Computed values

r2SCAN+rVV10 run on RbReCl6 (space group R-3) finished: atomic volume = 25.6 Å^3/atom
DFT-r2SCAN run on CeZr2GeO8 (space group I-42m) finished: atomic volume = 11.8 Å^3/atom
r2SCAN+rVV10 run on CsKPbSe2 (space group C2/m) finished: atomic volume = 39.0 Å^3/atom
DFT-r2SCAN run on SrTcF6 (space group R-3) finished: atomic volume = 12.9 Å^3/atom
DFT-r2SCAN run on EuZrS3 (space group Pnma) finished: atomic volume = 22.2 Å^3/atom; vs measured: volume 22.28 Å³/atom (296 K, diffraction)
DFT-r2SCAN run on MgPaPuO6 (space group P-31c) finished: atomic volume = 13.4 Å^3/atom
DFT-r2SCAN run on NbPd6In (space group P4/mmm) finished: atomic volume = 15.6 Å^3/atom
DFT-r2SCAN run on Pd14PtTe (space group Amm2) finished: atomic volume = 15.4 Å^3/atom
r2SCAN+rVV10 run on CsAsSe3 (space group P21) finished: atomic volume = 33.2 Å^3/atom
DFT-r2SCAN run on Nb4As3 (space group Cmcm) finished: atomic volume = 17.5 Å^3/atom; vs measured: volume 17.33 Å³/atom (diffraction)
r2SCAN+rVV10 run on C5H9N2O8Sm (space group C2221) finished: atomic volume = 10.6 Å^3/atom; vs measured: volume 10.86 Å³/atom (293 K, diffraction)
DFT-r2SCAN run on Rb3Mg2H7 (space group I4/mmm) finished: atomic volume = 15.8 Å^3/atom
r2SCAN+rVV10 run on PuH2Cl8 (space group P-1) finished: atomic volume = 24.8 Å^3/atom
DFT-r2SCAN run on Ir2MoSi (space group P4/mmm) finished: atomic volume = 13.8 Å^3/atom
r2SCAN+rVV10 run on Mo2Te3Se (space group P3m1) finished: atomic volume = 24.3 Å^3/atom
DFT-r2SCAN run on La2Ga2Si (space group Cmcm) finished: atomic volume = 24.6 Å^3/atom